Q: What does DFT-PBE give for CuPt-type PtAg?
A: The volume is 16.4 Å³/atom.

Task: estimate the DFT-PBE result for zinc-blende ZnS (F-43m) (at 2 gigapascals).
Answer: volume 19.6 Å³/atom
As measured, ZnS (F-43m) at ambient pressure has a volume of 20.51 Å³/atom (diffraction).

Q: What does DFT-PBE give for tetragonal ZrGeO4 (zirconium germanate) (P-4m2)?
A: The volume is 10.9 Å³/atom.
As measured, ZrGeO4 (I41/a) has a volume of 10.41 Å³/atom (diffraction).

Q: What does SevenNet-l3i5+D3(BJ) (machine-learned potential) give for trigonal tin titanium sulfide SnTiS4 (P-3m1)?
A: The volume is 20.2 Å³/atom.

Task: estimate the SevenNet-0 (machine-learned potential) result for orthorhombic Sr2OBr2 (Cmmm).
Answer: volume 27.5 Å³/atom

Task: estimate the rigid-ion Morse (force field) result for Sn3GeO8 (I-42m) (+2.4% biaxial strain in the (001) plane).
Answer: volume 11.6 Å³/atom

Q: What does GFN1-xTB (tight binding) give for trigonal B3NAs2 (P3m1)?
A: The volume is 10.9 Å³/atom.

Q: What does MACE-MPA-0 (machine-learned potential) give for orthorhombic MgCuOS (Pmmm)?
A: The volume is 14.7 Å³/atom.

Q: What does DFT-PBE give for tetragonal Sr2Fe2OS2F2 (I4/mmm) ([100] axis strained uniaxially by +2%)?
A: The volume is 16.6 Å³/atom.
Measurements on unstrained Sr2Fe2OS2F2 (I4/mmm) find a volume of 16.32 Å³/atom (293 K, diffraction).

Task: estimate the DFT-PBE result for tetragonal hafnium dioxide (-1.5% (001) biaxial strain).
Answer: volume 11.1 Å³/atom
Experiment gives unstrained HfO2 (P21/c) a volume of 11.53 Å³/atom (diffraction).

Task: estimate the DFT-r2SCAN result for tetragonal magnesium cobalt copper carbide Mg2Co3Cu3C2 (P-4m2) (at 5 gigapascals).
Answer: volume 10.9 Å³/atom

Task: estimate the r2SCAN+D3(BJ) result for tetragonal AlBN2 (P-4m2) (-1% (110) biaxial strain).
Answer: volume 7.9 Å³/atom

Task: estimate the RPBE result for trigonal copper indium aluminum oxide Cu2InAlO4 (P-3m1).
Answer: volume 12.6 Å³/atom

Q: What does MACE-MPA-0 (machine-learned potential) give for Be4TeS7 (F-43m)?
A: The volume is 20.2 Å³/atom.

Task: estimate the DFT-PBE result for diamond-cubic germanium (Fd-3m).
Answer: volume 24.0 Å³/atom
Experiment gives it a volume of 22.63 Å³/atom (diffraction).

Q: What does PET-OMat-S (machine-learned potential) give for cubic manganese iron gallium oxide MnFeGa4O8 (F-43m) ([110] axis strained uniaxially by -3.6%) (remark: not the ground state)?
A: The volume is 11.0 Å³/atom.

Task: estimate the DFT-r2SCAN result for rhombohedral zirconium niobium nitride ZrNb5N6 (R32) (+4.5% (10-10) biaxial strain).
Answer: volume 11.6 Å³/atom

Task: estimate the PBE+D3(BJ) result for trigonal W2S3Se (P3m1).
Answer: volume 18.0 Å³/atom

Task: estimate the DFT-PBEsol result for tetragonal zirconium vanadium nitride ZrVN2 (P4/mmm).
Answer: volume 10.4 Å³/atom

Task: estimate the DFT-PBE result for Li2TaOsO6 (R3).
Answer: volume 10.6 Å³/atom

Q: What does PET-OMat-S (machine-learned potential) give for FeRh2Ni (P-6m2)?
A: The volume is 12.5 Å³/atom.

Task: estimate the MACE-MPA-0 (machine-learned potential) result for MnFePt2 (Pmmm).
Answer: volume 14.4 Å³/atom

Task: estimate the DFT-PBE result for rock-salt scandium mononitride.
Answer: volume 11.5 Å³/atom
Experimentally, ScN (Fm-3m) has a volume of 10.94 Å³/atom (diffraction).

Q: What does PET-MAD-S 1.6 (machine-learned potential) give for CsCl-type CsBr (Pm-3m)?
A: The volume is 40.4 Å³/atom.

Task: estimate the DFT-PBE result for hexagonal intermetallic MgAu2Al (P6_3/mmc).
Answer: volume 18.4 Å³/atom

Q: What does DFT-r2SCAN give for Ga2AlN3 (P3m1)?
A: The volume is 11.1 Å³/atom.

Q: What does DFT-PBEsol give for rhombohedral Pd4Se3S5 (R3) (+3% (10-10) biaxial strain)?
A: The volume is 18.2 Å³/atom.

Q: What does DFT-PBE give for In5As3Sb2 (C2)?
A: The volume is 32.2 Å³/atom.

Task: estimate the PET-OMat-S (machine-learned potential) result for orthorhombic intermetallic MnFePtNi (Pmmm) (remark: not the ground state).
Answer: volume 11.9 Å³/atom

Q: What does DFT-r2SCAN give for orthorhombic titanium tin oxide TiSn3O8 (Immm) ([100] axis strained uniaxially by -4.5%)?
A: The volume is 11.5 Å³/atom.

Q: What does DFT-PBE give for Ga4PAs2Sb (Cm)?
A: The volume is 24.5 Å³/atom.

Task: estimate the GFN1-xTB (tight binding) result for Ge4PbC3 (P3m1).
Answer: volume 16.9 Å³/atom